Simulation summary

At the HSE06 level, indium trihydroxide [R3c] shows a theoretical minimum direct band gap of 4.70 eV. As measured, In(OH)3 (cubic, Im-3) has a band gap of 4.99 eV (powder, UV-vis diffuse reflectance).

At the G₀W₀@r²SCAN level, Ga2B3P5O20 [P1] shows a theoretical difference between the direct and fundamental G0W0 band gaps without excitonic effects of 0.07 eV.